First-principles data

* Fe₂RhAl (No. 123): PBE N(E) within ~0.2 eV of EF 0.714 states/eV per atom, average band velocity magnitude at EF 2.957 10⁵ m/s, DOS spin polarization near EF 37.38 %, largest single-site spin moment (m_max) 2.175 μ_B
* WSiC₂ (No. 156), +0.5% uniaxial strain along [11-20]: PBEsol N(E) within ~0.2 eV of EF 0.342 states/eV per atom
* HfNi₄Sn (No. 216), -1% biaxial strain in the (001) plane: PBEsol N(E) within ~0.2 eV of EF 0.859 states/eV per atom, strain energy 2.233 meV per atom, mean in-plane stress σ∥ (positive = tensile) -2.635 GPa
* SnSi3C2Ge2 (Pmm2): SCAN N(E) within ~0.2 eV of EF 0.203 states/eV per atom
* Mn₂SbAs (No. 187): PBEsol N(E) within ~0.2 eV of EF 0.652 states/eV per atom, average band velocity magnitude at EF 3.151 10⁵ m/s, DOS spin polarization near EF -23.75 %, largest single-site spin moment (m_max) 2.684 μ_B
* MoIrGe₂ (No. 4): PBE N(E) within ~0.2 eV of EF 0.646 states/eV per atom
* AgIn (No. 187), +1% biaxial strain in the (11-20) plane: PBEsol N(E) within ~0.2 eV of EF 0.278 states/eV per atom, average band velocity magnitude at EF 11.53 10⁵ m/s, mean in-plane stress σ∥ (positive = tensile) 0.135 GPa
* RbScNb2O6 (I-42m): PBEsol N(E) within ~0.2 eV of EF 0.597 states/eV per atom
* Ti₂NiZn (No. 123), on the lattice of Mn2NiZn: PBEsol N(E) within ~0.2 eV of EF 1.069 states/eV per atom, average band velocity magnitude at EF 2.334 10⁵ m/s
* Mn2ZnTe3 (P-3m1), -1% uniaxial strain along [0001]: PBEsol N(E) within ~0.2 eV of EF 0.505 states/eV per atom, DOS spin polarization near EF -2.22 %, largest single-site spin moment (m_max) 3.653 μ_B
* CaEuAl₈ (No. 65): PBEsol (remark: doubtful) N(E) within ~0.2 eV of EF 0.295 states/eV per atom, DOS spin polarization near EF 5.88 %
* rocksalt cadmium(II) telluride: LDA N(E) within ~0.2 eV of EF 0.458 states/eV per atom, average band velocity magnitude at EF 5.944 10⁵ m/s, polycrystalline shear modulus in the Voigt-Reuss-Hill approximation 24.16 GPa, aggregate Young's modulus Y (VRH) 64.08 GPa, single-crystal elastic constant C11 114.4 GPa, single-crystal elastic constant C12 35.02 GPa [expt.: CdTe (F-43m): shear modulus = 14.2 GPa; CdTe (zincblende, F-43m): Young's modulus = 37 GPa]
* CaCuOS (No. 47), at 15 GPa: PBE (remark: doubtful) N(E) within ~0.2 eV of EF 0.254 states/eV per atom
* Ti₄InAl₃ (No. 65): PBEsol N(E) within ~0.2 eV of EF 0.891 states/eV per atom
* LiNb2O5 (Cmmm), +1.5% uniaxial strain along [010]: r2SCAN N(E) within ~0.2 eV of EF 0.218 states/eV per atom, strain energy 2.274 meV per atom, uniaxial stress (tension positive) 3.776 GPa
* SrCaCu2O4 (I4/mmm), +1% biaxial strain in the (001) plane: PW91 N(E) within ~0.2 eV of EF 0.198 states/eV per atom, strain energy 2.732 meV per atom, mean in-plane stress σ∥ (positive = tensile) 3.585 GPa
* TaW (No. 74): PBE N(E) within ~0.2 eV of EF 0.693 states/eV per atom, average band velocity magnitude at EF 5.680 10⁵ m/s, polycrystalline shear modulus in the Voigt-Reuss-Hill approximation 89.82 GPa, aggregate Young's modulus Y (VRH) 240.2 GPa, Voigt-Reuss-Hill Poisson ratio ν_VRH 0.337, longitudinal acoustic velocity (polycrystalline average) 4.540 km s⁻¹
* RuCo₃Si₄ (No. 146), -4.5% uniaxial strain along [1-100]: PBEsol N(E) within ~0.2 eV of EF 0.606 states/eV per atom, DOS spin polarization near EF -22.97 %, largest single-site spin moment (m_max) 0.235 μ_B, uniaxial stress (tension positive) -14.85 GPa
* Co (Im-3m): PBE N(E) within ~0.2 eV of EF 1.396 states/eV per atom, average band velocity magnitude at EF 3.496 10⁵ m/s, DOS spin polarization near EF -78.94 %, largest single-site spin moment (m_max) 1.791 μ_B, total energy relative to the hexagonal close-packed (A3) phase 75.93 meV per atom [expt.: Co (Im-3m): ordered moment = 1.7 μB (film, for Co)]
* FeCo₂Ni (No. 123): PBEsol N(E) within ~0.2 eV of EF 1.137 states/eV per atom, average band velocity magnitude at EF 2.839 10⁵ m/s, DOS spin polarization near EF -63.82 %, largest single-site spin moment (m_max) 2.372 μ_B
* Li₂PdIn (No. 216): r2SCAN N(E) within ~0.2 eV of EF 0.354 states/eV per atom, average band velocity magnitude at EF 9.336 10⁵ m/s
* V₂H (divanadium hydride) (No. 12), +3% biaxial strain in the (001) plane: PBE N(E) within ~0.2 eV of EF 0.716 states/eV per atom, average band velocity magnitude at EF 3.356 10⁵ m/s, strain energy 13.77 meV per atom, mean in-plane stress σ∥ (positive = tensile) 7.983 GPa
* Ti₂Mo₂CN (No. 119), at 12 GPa: PBEsol N(E) within ~0.2 eV of EF 0.769 states/eV per atom
* WP (P-6m2), +1% uniaxial strain along [11-20]: rVV10 N(E) within ~0.2 eV of EF 0.427 states/eV per atom, average band velocity magnitude at EF 6.211 10⁵ m/s, strain energy 1.212 meV per atom, uniaxial stress (tension positive) 2.615 GPa